DFT results

1. gaseous OsOCl2, name: dichlorooxoosmium: ωB97X-D3(BJ) Hirshfeld charge on Os 0.38 e, Hirshfeld charge on O -0.15 e, charge on each chlorine atom by Hirshfeld partitioning -0.11 e
2. the gas-phase abstraction RhCl3 + H → RhCl2 + HCl: transition-state theory with Eckart tunneling on PBE0-D3(BJ)//ωB97X-D3(BJ) (remark: not checked against measurements; in ωB97M-V at 300 °C it's limited by collisions, so only an upper bound; a ground state's spin is unsure; needs a change of spin, so may be far slower; overstated, as the saddle lies below the reactants) log10 k∞ (cm³ molec⁻¹ s⁻¹, doublet PES, T = 100 °C) -8.7, log10 k∞ (cm³ molec⁻¹ s⁻¹, doublet PES, T = 200 °C) -8.6, log10 k∞ (cm³ molec⁻¹ s⁻¹, doublet PES, T = 300 °C) -8.6, log10 k∞ (cm³ molec⁻¹ s⁻¹, doublet PES, T = 400 °C) -8.5
3. CN-covered Sc/Si-terminated ScSi(010) (c < a < b setting), 1.16 nm² cell: RPBE//rev-vdW-DF2 (remark: not checked against measurements; the surface itself rearranges; may be far too high, as forms that rebuild the surface were set aside) adlayer formation energy per adsorbate at 8.6 nm⁻², from CH4(g), NH3(g) and H2(g) 2.66 eV, adlayer formation energy per adsorbate at 9.5 nm⁻², from CH4(g), NH3(g) and H2(g) 2.81 eV, adlayer formation energy per adsorbate at 10.3 nm⁻², from CH4(g), NH3(g) and H2(g) 3.06 eV
4. Rh3W in P6_3/mmc: r2SCAN meta-GGA a 5.4669 Å, unit-cell parameter c 4.3412 Å [measured: a = 5.453, c = 4.35 Å (diffraction)]
5. gaseous WBr5: PBE0-D3(BJ) (remark: spin-orbit coupling is treated only roughly) molecular dipole moment 0.81 D, highest occupied molecular orbital (HOMO) level -6.82 eV, calculated ΔE_HOMO-LUMO 2.20 eV, zero-point energy, E_ZPE 11.2 kJ mol⁻¹, molar entropy in the standard state at 298 K 453 J/(mol K)
6. reaction Ir(EtCp)(chd)* → Ir(EtCp)* + chd* on Ir(211) precovered with 1.6 (EtCp) per nm², 1.82 nm² cell, chd: 1,3-cyclohexadiene: r²SCAN+rVV10//rev-vdW-DF2 (remark: the same calculation in rev-vdW-DF2 missed its lab check on clean surfaces' barriers) ETS − EIS, with the adsorbed reactant as initial state 0.72 eV, TS energy vs. gas-phase reactant -2.90 eV
7. reaction Co(acac)* + O* → Co* + CH3C(O)2CHC(CH3)O* on Co(0001), acac: acetylacetonate: rev-vdW-DF2 (remark: this method missed its lab check; only an estimate, as no saddle converged) activation barrier with respect to the separately adsorbed reactants 1.36 eV
8. H-terminated Si(100)-(2×1) (one H per dimer atom), F atom (bonded to Si of the surface) of reacted hexafluorobutadiene (split into C4F5 (on Si) and F (on Si)), coverage 0.85 per nm²: PBEsol ΔSCF on r²SCAN+rVV10 geometries (remark: its lab check passed, but had no case like this; other products may be lower) F 1s core-electron binding energy (CEBE) from the adsorbate-free substrate's vacuum level on a scale anchored to one measured line 690.41 eV
9. an adlayer of SiH3 on Ni-terminated δ-Ni2Si(100) (axes b < a < c), 1.05 nm² cell: rev-vdW-DF2 (remark: not checked against measurements) average formation energy per adsorbate at a coverage of 1.0 nm⁻², relative to gas-phase SiH4 and H2 -1.87 eV, average formation energy per adsorbate at a coverage of 1.9 nm⁻², relative to gas-phase SiH4 and H2 -1.89 eV, average formation energy per adsorbate at a coverage of 2.9 nm⁻², relative to gas-phase SiH4 and H2 -1.57 eV, average formation energy per adsorbate at a coverage of 3.8 nm⁻², relative to gas-phase SiH4 and H2 -1.42 eV, average formation energy per adsorbate at a coverage of 4.8 nm⁻², relative to gas-phase SiH4 and H2 -1.32 eV, average formation energy per adsorbate at a coverage of 5.7 nm⁻², relative to gas-phase SiH4 and H2 -1.12 eV
10. the transition state of the gas-phase abstraction Ru(chd)(CO)3 + CH3 → Ru(cyclo[CH2CHCHCHCHCH])(CO)3 + CH4, doublet path; chd: 1,3-cyclohexadiene: ωB97X-D3(BJ) magnitude of the imaginary wavenumber 1524 cm-1, total Hirshfeld charge of the reactant 1 fragment 0.03 e, α minus β electron population on the first reactant's atoms 0.45
11. reaction 2 Ni(tmeda)Cl2(g) + 7 Al(CH3)3(g) → Ni2Al3(s) + 4 Al(CH3)2Cl(g) + 2 tmeda(g) + 13 CH3(g), tmeda: tetramethylethylenediamine: rev-vdW-DF2 (remark: this method missed its lab check, putting depositions too far uphill) reaction energy without zero-point or thermal corrections 16.66 eV, reaction Gibbs energy at 200 °C with all gaseous species at partial pressures of 1 bar 8.60 eV, reaction Gibbs energy at 300 °C with all gaseous species at partial pressures of 1 bar 7.18 eV, reaction Gibbs energy at 400 °C with all gaseous species at partial pressures of 1 bar 5.79 eV
12. reactant complex for gas-phase abstraction from MoO2I2 by atomic hydrogen to give MoO2I and HI, doublet: PBE0-D3(BJ)//ωB97X-D3(BJ) (remark: not checked against measurements) relative enthalpy at 298 K (vs. separated reactants) -55.4 kJ mol⁻¹